NaCl-type RbI (under 1 GPa) was studied in DFT (PBEsol), where its G$_{H}$ equals 5.99 GPa, its VRH Young's modulus equals 15.98 GPa and its enthalpy difference with respect to the P63/mmc structure equals -19.69 meV per atom. In the lab, RbI (Fm-3m) at ambient pressure shows a shear modulus of 5 GPa and a Young's modulus of 13 GPa (polycrystal, 298 K).
tetragonal K₂TiMoO₆ (P4/mmm) was studied in PET-OMat-S (machine-learned potential), where its G$_{H}$ equals 104.8 GPa, its VRH Young's modulus equals 254.7 GPa, its elastic stiffness c11 equals 340.8 GPa, its elastic stiffness c12 equals 77.01 GPa, its elastic stiffness c13 equals 70.49 GPa and its elastic stiffness c33 equals 244.7 GPa.
Within PET-OMat-S (machine-learned potential), hexagonal Hf$_{2}$W$_{3}$N$_{5}$ (P$\bar{6}$m2) is found to have a G$_{H}$ of 144.6 GPa, a VRH Young's modulus of 374.8 GPa, an elastic stiffness c11 of 537.9 GPa, an elastic stiffness c12 of 156.0 GPa, an elastic stiffness c13 of 195.8 GPa and an elastic stiffness c33 of 586.6 GPa.
Within DFT (PBEsol), GaN is found to have a G$_{H}$ of 106.7 GPa, a VRH Young's modulus of 269.3 GPa, an elastic stiffness c11 of 342.8 GPa, an elastic stiffness c12 of 127.3 GPa and an elastic stiffness c13 of 93.05 GPa. In the lab, it shows a shear modulus of 118 GPa, a Young's modulus of 294 GPa, a C11 of 374 GPa (wurtzite), a C12 of 145 GPa (wurtzite) and a C13 of 106 GPa (single crystal, 300 K).
Within DFT (PBEsol), hexagonal Ca$_{3}$Ag$_{3}$AsP$_{2}$ (P$\bar{6}$2c) is found to have a G$_{H}$ of 45.51 GPa, a VRH Young's modulus of 113.6 GPa, a maximum phonon frequency at Γ (simulation cell) of 262.2 1/cm, a ΔE relative to the P$\bar{6}$2m ordered structure (67% unlike pairs) of 5.480 meV per atom, an isotropic Poisson ratio (VRH) of 0.248 and a longitudinal sound velocity v$_{l}$ (polycrystalline) of 4.986 km/s.
trigonal Ga$_{4}$PAsSb$_{2}$ (P3m1) was studied in DFT (PBEsol) (remark: doubtful), where its G$_{H}$ equals 22.96 GPa, its VRH Young's modulus equals 61.17 GPa, its elastic stiffness c11 equals 87.66 GPa, its elastic stiffness c12 equals 63.04 GPa, its elastic stiffness c13 equals 27.54 GPa and its elastic stiffness c33 equals 135.8 GPa.
Ir2RhAl3 (P4/mmm) was studied in DFT (PBE), where its G$_{H}$ equals 107.7 GPa, its VRH Young's modulus equals 277.4 GPa, its elastic stiffness c11 equals 345.3 GPa, its elastic stiffness c12 equals 153.6 GPa, its elastic stiffness c13 equals 160.3 GPa and its elastic stiffness c33 equals 329.1 GPa.
Within PET-MAD-S 1.6 (machine-learned potential), orthorhombic CuInS$_{2}$ (Pmn2$_{1}$) is found to have a G$_{H}$ of 22.06 GPa, a VRH Young's modulus of 59.36 GPa, an isotropic Poisson ratio (VRH) of 0.345, a longitudinal sound velocity v$_{l}$ (polycrystalline) of 4.444 km/s, a transverse acoustic velocity v$_{T}$ in polycrystalline form of 2.160 km/s and a Debye characteristic temperature from elastic data of 260.7 K. Experiment gives CuInS2 (I-42d) a Debye temperature of 273 K (calorimetric, low-temperature heat capacity).
orthorhombic WVC (Pna2$_{1}$) was studied in PET-OMat-S (machine-learned potential), where its G$_{H}$ equals 136.1 GPa, its VRH Young's modulus equals 351.2 GPa, its isotropic Poisson ratio (VRH) equals 0.291, its longitudinal sound velocity v$_{l}$ (polycrystalline) equals 6.312 km/s, its transverse acoustic velocity v$_{T}$ in polycrystalline form equals 3.430 km/s and its Debye characteristic temperature from elastic data equals 500.2 K.
tetragonal PbSn$_{4}$S$_{5}$ (I4/mmm) was studied in PET-OMAD-S (machine-learned potential), where its G$_{H}$ equals 25.15 GPa, its VRH Young's modulus equals 66.15 GPa, its elastic stiffness c11 equals 93.67 GPa, its elastic stiffness c12 equals 69.84 GPa, its elastic stiffness c13 equals 15.60 GPa and its elastic stiffness c33 equals 147.0 GPa.
Within SevenNet-0 (machine-learned potential), hexagonal Ca$_{2}$ZnO$_{3}$ (P$\bar{6}$m2) is found to have a G$_{H}$ of 31.57 GPa, a VRH Young's modulus of 84.83 GPa, an elastic stiffness c11 of 117.6 GPa, an elastic stiffness c12 of 89.34 GPa, an elastic stiffness c13 of 56.45 GPa and an elastic stiffness c33 of 176.0 GPa.
Within MACE-MPA-0 (machine-learned potential), orthorhombic MgInAlO$_{4}$ (Imma) is found to have a G$_{H}$ of 76.07 GPa and a VRH Young's modulus of 196.5 GPa.
Within DFT (r2SCAN), tetragonal LaZnSbO (P4/nmm) is found to have a G$_{H}$ of 15.89 GPa, a VRH Young's modulus of 44.14 GPa, an elastic stiffness c11 of 149.0 GPa, an elastic stiffness c12 of 33.47 GPa and an elastic stiffness c13 of 40.60 GPa.
Mn2FePtCu4 (Pmm2) was studied in MACE-MPA-0 (machine-learned potential), where its G$_{H}$ equals 59.53 GPa, its VRH Young's modulus equals 157.2 GPa, its isotropic Poisson ratio (VRH) equals 0.320, its longitudinal sound velocity v$_{l}$ (polycrystalline) equals 4.805 km/s, its transverse acoustic velocity v$_{T}$ in polycrystalline form equals 2.472 km/s and its Debye characteristic temperature from elastic data equals 349.6 K.
Cd6S2Se3Te (P3m1) was studied in MACE-MPA-0 (machine-learned potential), where its G$_{H}$ equals 13.22 GPa, its VRH Young's modulus equals 35.76 GPa, its elastic stiffness c11 equals 58.24 GPa, its elastic stiffness c12 equals 33.82 GPa, its elastic stiffness c13 equals 27.58 GPa and its elastic stiffness c33 equals 69.27 GPa.
trigonal CdHgSn$_{2}$S$_{4}$ (P3m1) was studied in PET-OMat-S (machine-learned potential) (remark: doubtful: it relaxed to a cell whose proportions differ from the given one's by over 8%), where its G$_{H}$ equals 6.30 GPa, its VRH Young's modulus equals 17.59 GPa, its elastic stiffness c11 equals 54.72 GPa, its elastic stiffness c12 equals 47.45 GPa, its elastic stiffness c13 equals 15.93 GPa and its elastic stiffness c33 equals 25.80 GPa.
Within PET-OMat-S (machine-learned potential), orthorhombic Ru$_{2}$RhCo (Pmm2) is found to have a G$_{H}$ of 131.1 GPa, a VRH Young's modulus of 330.9 GPa, an isotropic Poisson ratio (VRH) of 0.262, a longitudinal sound velocity v$_{l}$ (polycrystalline) of 5.941 km/s, a transverse acoustic velocity v$_{T}$ in polycrystalline form of 3.375 km/s and a Debye characteristic temperature from elastic data of 473.5 K.
Within SevenNet-0 (machine-learned potential), cubic HfZr$_{3}$N$_{4}$ (Pm$\bar{3}$m) is found to have a G$_{H}$ of 100.8 GPa, a VRH Young's modulus of 268.6 GPa, an elastic stiffness c11 of 471.5 GPa, an elastic stiffness c12 of 165.3 GPa and an elastic stiffness c44 of 75.73 GPa.
trigonal In$_{2}$B$_{5}$AlN$_{8}$ (P3m1) was studied in PET-MAD-S 1.6 (machine-learned potential), where its G$_{H}$ equals 107.2 GPa, its VRH Young's modulus equals 280.0 GPa, its elastic stiffness c11 equals 349.1 GPa, its elastic stiffness c12 equals 161.3 GPa, its elastic stiffness c13 equals 127.5 GPa and its elastic stiffness c33 equals 700.8 GPa.
trigonal LiInTe$_{2}$ (P3m1) was studied in MACE-MPA-0 (machine-learned potential), where its G$_{H}$ equals 9.61 GPa, its VRH Young's modulus equals 25.00 GPa, its elastic stiffness c11 equals 39.04 GPa, its elastic stiffness c12 equals 20.12 GPa, its elastic stiffness c13 equals 9.86 GPa and its elastic stiffness c33 equals 32.87 GPa.
trigonal Se was studied in PET-OMat-S (machine-learned potential), where its G$_{H}$ equals 6.23 GPa, its VRH Young's modulus equals 15.00 GPa, its elastic stiffness c11 equals 8.27 GPa, its elastic stiffness c12 equals 2.34 GPa, its elastic stiffness c13 equals 5.67 GPa and its elastic stiffness c33 equals 59.69 GPa. Experiment gives it a shear modulus of 9 GPa, a Young's modulus of 23.4 GPa (hexagonal, isotropic average of single-crystal elastic constants, ultrasonics), a C11 of 19.8 GPa (at room temperature, on a single crystal), a C12 of 6.6 GPa (at room temperature, on a single crystal), a C13 of 26.2 GPa (hexagonal, single crystal, 300 K) and a C33 of 83.6 GPa (at room temperature, on a single crystal).
Within DFT (PBEsol), trigonal InAlN$_{2}$ (P3m1) is found to have a G$_{H}$ of 72.11 GPa, a VRH Young's modulus of 188.3 GPa, an elastic stiffness c11 of 260.0 GPa, an elastic stiffness c12 of 109.4 GPa and an elastic stiffness c13 of 102.1 GPa.
monoclinic In$_{3}$Ga$_{5}$TeSe$_{7}$ (Cm) was studied in MACE-MPA-0+D3(BJ) (machine-learned potential), where its G$_{H}$ equals 18.41 GPa, its VRH Young's modulus equals 46.61 GPa and its isotropic Poisson ratio (VRH) equals 0.266.
Within PET-MAD-S 1.6+D3(BJ) (machine-learned potential), InSbI6 (R3) is found to have a G$_{H}$ of 8.74 GPa, a VRH Young's modulus of 21.41 GPa, an elastic stiffness c11 of 28.88 GPa, an elastic stiffness c12 of 7.82 GPa, an elastic stiffness c13 of 4.78 GPa and an elastic stiffness c33 of 24.75 GPa.